Calculated properties

Compound  Space group  System  Functional  Remark  Result  expt.
hexagonal antiperovskite LiBa3N  -  -  SevenNet-0 (machine-learned potential)  -  E_form -0.31 eV per atom  -
Ru3Ir5  Amm2, No. 38  neutral Ru(Ir) (site 3 of 3), supercell of 32 atoms  DFT (r2SCAN)  -  average nearest-neighbor outward relaxation at the defect site -0.010 Å; largest atomic shift in the host crystal 0.013 Å  -
Li4ZrPbO6  C2  -  DFT-PBE  doubtful  harmonic mean of the directional hole effective masses 3.146 mₑ  -
NaBaP  P-62m  (10-10) surface, 20.4 Å film  DFT (r2SCAN)  -  ionisation energy 2.34 eV  -
ordered Mg0.75Zn0.25S  Cmmm, No. 65  neutral V(S) (next to 4 Mg and 2 Zn), supercell of 32 atoms  HSE06@PBE  -  calculated largest eigenvalue gap in the neighborhood of the Fermi level 1.844 eV; calculated energy separation between the highest filled and lowest empty states 1.844 eV  -
Cs3AuGe4  Pmmn, No. 59  -  DFT-PBEsol  -  volume 35.0 Å³/atom  volume = 35.69 Å³/atom (diffraction)
SiSSe  -  P(Se) in a sheet, site fraction 1/12  PBE+D3(BJ)  doubtful  work function φ 5.65 eV  -
AsP(11-20)  R3m, No. 160  16.3 Å thick film  DFT (LDA)  doubtful: it includes the strain energy of another functional's geometry  surface energy per unit area 0.83 J m⁻²  -